- Zn3Be13O16 (I-43m): r2SCAN energy of formation -2.62 eV/atom
- TcPt4 (R-3m), spin-restricted: r2SCAN energy of formation -0.09 eV/atom
- CoIr2Te3I3 (P42/mmc), spin-restricted: r2SCAN density 7.86 g/cm³, cohesive energy 3.46 eV/atom, states at Fermi level 0.171 per eV per atom
- LaSc2TlN (P4/mmm), (110) surface: r2SCAN surface energy 0.98 J/m2
- MgNiN (P42/mmc): r2SCAN net moment 0.33 μB/atom
- β-cristobalite-type GeO2 (I-42d), Ga on Ge's site: r²SCAN, against HSE06's band edges defect's donor level, below the conduction-band bottom 4.70 eV
- Ag7Hg4AlSn3MoTe8Se8 (P1), (010) surface: r²SCAN+rVV10 (remark: perhaps lowered by a distortion) surface energy 0.36 J/m2
- LiReO4 (Cmcm): r2SCAN bulk modulus 29 GPa
- Ba8ZnB6N12 (Fd-3m): an estimate of Ce³⁺'s light (PBEsol ΔSCF and a learned potential's force constants, scaled to measurement) (remark: in a strongly distorted host) estimated energy of Ce³⁺'s 5d-4f emission 2.09 eV
- RbMgVO4 (Pnma): r2SCAN energy of formation -2.66 eV/atom
- LiCa3AlAs2S2 (P2/m), neutral sulfur vacancy: r²SCAN+rVV10 change of the net moment by a vacancy 0.00 μB
- MnFe3Al4 (I4/mmm), neutral iron vacancy: r2SCAN change of the net moment by a vacancy -3.01 μB
- BaScHf3Ta2Sb3S18 (P321), (0001) face: r2SCAN ionization energy 4.66 eV
- MgZn2Be3S6 (Pna21), (010) face: r2SCAN surface energy 0.54 J/m2
- Sc2Zr7O2N8 (R-3m): r2SCAN net moment 0.00 μB/atom
- κ-Co3AlC (Pm-3m): r2SCAN density 6.97 g/cm³, cohesive energy 5.18 eV/atom, states at Fermi level 0.353 per eV per atom
- Ni6Al2O9 (R-3): HSE06 volume 9.2 Å³/atom
- Cu4Be (I4/m), (110) face: the study of adsorption in BEEF-vdW (on RPBE's structures) spread of the adsorption energy of OH over BEEF-vdW's ensemble 0.19 eV, spread of the adsorption energy of Cl over BEEF-vdW's ensemble 0.14 eV, spread of the adsorption energy of Cl less that of OH over BEEF-vdW's ensemble 0.13 eV
- KHTe2O6F2 (P1): r²SCAN+rVV10 shear modulus 29 GPa, Young's modulus 73 GPa
- Co3Ni2Ga4Ge2 (Immm), (011) face, slab: large: RPBE adsorption energy of COOH by RPBE -0.36 eV, adsorption energy of HCOO by RPBE -0.72 eV, adsorption energy of COOH less that of HCOO by RPBE 0.36 eV
- CdSnI4 (P-3m1): G0W0 with spin-orbit coupling calculated band gap 2.72 eV
- CeTbSe3 (Fddd): r2SCAN (remark: 4f levels left out) calculated band gap 0.85 eV
- NaAgAu2Ti2O6 (Cmcm): r2SCAN bulk modulus 125 GPa
- RbSnBi (P63mc): r²SCAN+rVV10 shear modulus 13 GPa, Young's modulus 33 GPa